Computed values

formula  symmetry  case  theory  result  experiment
alpha-PbO  P4/nmm  -  HSE06@PBE  calculated band gap 2.01 eV  band gap 1.9 eV (tetragonal alpha-PbO, optical measurement)
Al1 K1 Te2  I4/mcm  -  GGA-PBEsol  energy of formation -0.76 eV per atom  -
ordered ScGa0.5Al0.5O3  R3  -  GGA-PBE  energy of formation -2.90 eV per atom  -
Ni2Cu5  C2/m  (100) surface, 12.3 Å film  GGA-PBEsol  work function 4.70 eV  -